Computed values

[HSE06@PBE] Bi5GaSe4Te5 (space group P3m1, No. 156): calculated min. direct gap = 0.917 eV
[HSE06@PBE] LiBF4 (space group P-43m): calculated min. direct gap = 11.56 eV
[PBE0@PBE] HfO2 (space group Pca21, No. 29): calculated min. direct gap = 7.313 eV; vs experiment: HfO2 (monoclinic, P21/c): smallest direct gap = 5.61 eV (powder, 300 K, diffuse reflectance)
[PBEsol] ZrTiO4 (space group P-4m2), at 2 GPa: calculated min. direct gap = 2.457 eV; vs experiment: ZrTiO4 (alloy, Pbcn) at ambient pressure: band gap = 3.65 eV (diffuse reflectance at room temperature)
[r2SCAN+D3(BJ)] In2GaP2As (space group Imm2, No. 44), (001) plane strained biaxially by +1.5%, remaining dimensions unchanged: calculated min. direct gap = 0.432 eV
[LDA] Ba2SrWO6 (space group R-3, No. 148), uniaxial strain ε = -0.5% along [0001]: calculated min. direct gap = 2.950 eV
[HSEsol] CuGaCl4 (space group C2/m, No. 12): calculated min. direct gap = 2.330 eV
[PBEsol] SnGeSi4N8 (space group Pm): calculated min. direct gap = 2.857 eV
[mBJ] MgZnSc4O8 (space group F-43m): calculated min. direct gap = 5.052 eV
[HSEsol] BiCl3, ultrathin sheet, cell parameters taken from YCl3: calculated min. direct gap = 4.440 eV
[PBEsol] Ga3Al2AsSb4 (space group Cm, No. 8), biaxial ε_∥ = -1%, (001) plane: calculated min. direct gap = 0.450 eV
[PBE0@PBE] KO3Br (space group R3m, No. 160), +2.4% strain along [1-100], no Poisson relaxation: calculated min. direct gap = 6.348 eV